Computed values

PdAuIn2 in P4/mmm
functional: r²SCAN
mean atomic volume: 18.7 Å3/atom

AgCuZn2 in I-4m2, V_{Zn}^{0} (site 2 of 2), 36-site supercell, all Δμ = 0 relative to the elemental phases
functional: PET-OMat-S (machine-learned potential)
E_form: 0.59 eV

LaScCu4 in Cmmm, Fe_{Cu}, 1 out of 16
functional: GGA-PBEsol
energy of substitution: 1.00 eV

Sc5Se4S (100) surface in I4/m, d_slab = 8.5 Å
functional: r2SCAN+SOC
density of electronic states g(E) within roughly 0.2 eV on either side of the Fermi level: 0.652 states/eV per atom

P4N6O (010) surface in Pnnm, d_slab = 6.9 Å
functional: AM05
remark: doubtful: it includes the strain energy of another functional's geometry
E_surf: 1.16 J/m^2

Gadox (gadolinium oxysulfide)
functional: HSE
total magnetic moment per atom: 2.80 Bohr magnetons per atom

Zr6C2NSe3 in C2/m, Cl_{Se} (site 1 of 2), 1 out of 9
functional: r²SCAN
energy of substitution: 0.35 eV

PtSe2Br2 in C2/m, sheet, 3 layers
functional: r2SCAN+D3(BJ)
IP: 6.27 eV

Be3HgTe2S2 in Cmm2
functional: DFT-LDA
directionally averaged hole effective mass (harmonic mean): 0.234 m_e

Ir5Pt (101) surface in P4/mmm, d_slab = 10.6 Å
functional: HSE
workfunction: 5.11 eV

wurtzite manganese telluride (11-20) surface in P6_3mc, d_slab = 4.4 Å
functional: HSE
remark: not the ground state; doubtful: this k-mesh is coarse for a metal
IP: 5.52 eV
experimental value: MnTe (P63mc): ionisation energy 5 eV (film, UPS work function plus XPS valence-band maximum)

TiW2MoAl12 in Pmm2
functional: LAK
density of electronic states g(E) within roughly 0.4 eV on either side of the Fermi level: 0.347 states/eV per atom

PtPd6Au in P4/mmm, Ni_{Pt}, 1 out of 4
functional: MACE-MPA-0 (machine-learned potential)
energy of substitution: 0.27 eV

ScHfP2 (11-20) surface in R-3m, d_slab = 12.9 Å
functional: HSE
density of electronic states g(E) within roughly 0.2 eV on either side of the Fermi level: 0.346 states/eV per atom

Pd4Ni, (001) film, around 9 Å thick, {100} surface in the parent cubic setting
functional: DFT-LDA
density of electronic states g(E) within roughly 0.2 eV on either side of the Fermi level: 1.738 states/eV per atom
spin polarization near the Fermi level: -34.25 %
maximum local spin moment: 0.850 Bohr magnetons

HgAsP (11-20) surface in R3m, d_slab = 5.1 Å
functional: DFT-LDA
IP: 4.69 eV

YTe2 (100) surface in P4/nmm, d_slab = 19.7 Å
functional: GGA-PBEsol
computed E_g: 0.00 eV

Ir3Rh5Sn4 in Pm
functional: HSE
density of electronic states g(E) within roughly 0.4 eV on either side of the Fermi level: 0.431 states/eV per atom
ΔH_mix relative to Rh2Sn (Pnma) and Ir2Sn (Pnma): 1.077 meV atom⁻¹

ZrNH (110) surface in F-43m, d_slab = 7.0 Å
functional: HSE
CBM depth below vacuum: 2.30 eV

AgCuIn2Te2S2 in Fmm2
functional: r2SCAN+D4
remark: doubtful: it includes the strain energy of another functional's geometry
formation enthalpy: -0.45 eV per atom

Rb2Na2Cd2TeSe3 in Pm
functional: GGA-PBEsol
directionally averaged hole effective mass (harmonic mean): 0.471 m_e
polycrystalline shear modulus in the Voigt-Reuss-Hill approximation: 5.69 GPa
Hill-averaged Young's modulus: 15.38 GPa
ω_max(Γ) of the simulation cell: 218.4 cm^-1
ΔH_mix relative to RbNaCdTe2 (P2/m) and RbNaCdSe2 (P2/m): 4.403 meV atom⁻¹
VRH Poisson's ratio: 0.350

YGe (001) surface in I4_1/amd, d_slab = 10.6 Å
functional: PET-MAD-S 1.6 (machine-learned potential)
E_surf: 1.02 J/m^2

CoNi in P-6m2
functional: GGA-PBEsol
total magnetic moment per atom: 1.15 Bohr magnetons per atom
experimental value: Co0.5Ni0.5 (alloy, Fm-3m): saturation moment per atom 1.14 μB

MoIr2Al in P4/mmm
functional: HISS
computed E_g: 0.00 eV

In5Ga2As7 in I-4m2, Ga_{In}^{0} (site 1 of 3), 28-site supercell, all Δμ = 0 relative to the elemental phases
functional: PET-MAD-S 1.6 (machine-learned potential)
E_form: -0.07 eV

Ba4Zn3F14 in P-62m
functional: GGA-PBEsol
mean atomic volume: 15.1 Å3/atom

Be2Ge2PAs3 in C2
functional: r²SCAN
Θ_D (elastic): 450.2 K

CrB-type yttrium monosilicide (001) surface in Cmcm, d_slab = 22.8 Å
functional: GGA-PBEsol
density of electronic states g(E) within roughly 0.2 eV on either side of the Fermi level: 0.581 states/eV per atom

Ag3ZnIn8 (111) surface in Pm-3m, d_slab = 11.3 Å
functional: TASK
computed E_g: 0.00 eV

Na (sodium) in Im-3m, Bi_{Na}, 1 out of 32
functional: optB86b-vdW
remark: doubtful: the k-mesh, or the interpolation on it, may be too coarse
density of electronic states g(E) within roughly 0.4 eV on either side of the Fermi level: 0.493 states/eV per atom

Ge6Si5C in Pmm2, In_{Si} (site 2 of 5), 1 out of 20
functional: DFT-LDA
remark: doubtful: it includes the strain energy of another functional's geometry
energy of substitution: 0.15 eV

SrRuCoAs2 in I-4m2, Ru_{Co}^{0}, 25-site supercell, all Δμ = 0 relative to the elemental phases
functional: r²SCAN
E_form: -0.42 eV